Net moment: calculated and measured

EuSe2 (I4/mcm). Calculations give 2.333 μB/atom with r2SCAN, 2.333 μB/atom with HSE06 and 2.32 μB/atom with PBE. In the lab it is 2.333 μB (saturation moment per atom, tetragonal, single crystal, in a saturating field, 2 K, isothermal magnetisation).

D019 Fe3Sn. Calculations give 1.729 μB/atom with PBE, 2.176 μB/atom with HSE06 and 1.995 μB/atom with r2SCAN. Experiment gives 1.7 μB/atom (at 2 K, by SQUID magnetometry, on a single crystal).

EuCu5 (P6/mmm). Calculations give 1.207 μB/atom with r2SCAN. In the lab it is 1.167 μB (saturation moment per atom, single crystal, 2 K, saturation magnetisation).

pyrochlore Gd2Mo2O7. Calculations give 1.636 μB/atom with WC, 1.636 μB/atom with SCAN and 1.636 μB/atom with PBEsol. Measurements give 1.436 μB (saturation moment per atom, cubic pyrochlore, powder, 2.5 K, magnetisation).

CaCu5-type LaCo5 (P6/mmm). Calculations give 1.255 μB/atom with MS2, 1.185 μB/atom with revTPSS and 1.308 μB/atom with r2SCAN. Measurements give 1.18 μB (saturation moment per atom, CaCu5 type), 1.22 μB (saturation moment per atom) and 1.21 μB (saturation moment per atom).

CoPt3 (Pm-3m). Calculations give 0.77 μB/atom with r2SCAN, 0.706 μB/atom with PBEsol and 0.645 μB/atom with LDA. In the lab it is 0.61 μB (saturation moment per atom) and 0.7 μB (saturation moment per atom).

quaternary Heusler MnFeNiGa (F-43m). Calculations give 0.988 μB/atom with r2SCAN. In the lab it is 0.8625 μB (saturation moment per atom, 5 K, SQUID magnetometry).

YFe2 (Fd-3m). Calculations give 0.981 μB/atom with PBE, 0.984 μB/atom with RPBE and 1.238 μB/atom with r2SCAN. Experiment gives 0.97 μB (saturation moment per atom) and 0.967 μB (saturation moment per atom, cubic, magnetization).

rock-salt EuSe. Calculations give 3.475 μB/atom with PBEsol, 3.46 μB/atom with LDA and 3.5 μB/atom with HSE06. In the lab it is 3.35 μB (saturation moment per atom, 0 K), 3.38 μB (saturation moment per atom) and 3.5 μB (saturation moment per atom).

CeRu2As2 (I4/mmm). Calculations give 0.076 μB/atom with PBEsol, 0.179 μB/atom with HSE06 and 0.124 μB/atom with r2SCAN. Experiment gives 0.234 μB (saturation moment per atom, powder, in a saturating field, along c, 2 K, high-field magnetisation along the easy axis).

Mn2CoGe (F-43m). Calculations give 2.228 μB/atom with rSCAN, 2.237 μB/atom with r2SCAN and 0.749 μB/atom with LDA. Measurements give 0.7475 μB (saturation moment per atom, polycrystal, 5 K, SQUID).

Heusler ScCo2Sn. Calculations give 0.257 μB/atom with LDA (VWN), 0.264 μB/atom with OFR2 and 0 μB/atom with r2SCAN. In the lab it is 0.255 μB (saturation moment per atom, at 4.2 or 5 K).